Experiment gives ZnSiO3 (C2/c) a volume of 11.05 Å³/atom (diffraction). ZnSiO3 (zinc metasilicate) (space group Ibam, no. 72) was studied in SevenNet-0 (machine-learned potential), where its mean atomic volume equals 14.4 Å3/atom.